Calculated properties

Within PBEsol+D3, Sr3Al2As3P in C2, no. 5 (-1.2% [100] uniaxial strain) is found to have a calculated Eg of 1.21 eV.
Within DFT-PBEsol, NaAgO2 in C2/c is found to have a calculated Eg of 1.18 eV.
LaMg3 in P63/mmc, no. 194 was studied in DFT-PBEsol, where its calculated Eg equals 0.00 eV. Experiment gives LaMg3 (Fm-3m) a band gap of 0 eV (a metal, no gap).
Within DFT (LDA), ZrHfTiO in Immm, no. 71 is found to have a calculated Eg of 0.00 eV.
Within LAK, Si4Ge3C in P-43m, no. 215 is found to have a calculated Eg of 0.00 eV.
Mo3TiC2Ge2 in P3m1, no. 156 (at the lattice parameters of Nb3TiC2Ge2) was studied in r2SCAN+SOC, where its calculated Eg equals 0.00 eV.
Within r2SCAN+D3(BJ), β-GaSe in P63/mmc, no. 194 (under 2 GPa) is found to have a calculated Eg of 1.27 eV. Experimentally, GaSe (P63/mmc) at ambient pressure has a band gap of 2.0 eV.
HfIr2Cu in P4/mmm, no. 123 was studied in DFT (LDA), where its calculated Eg equals 0.00 eV.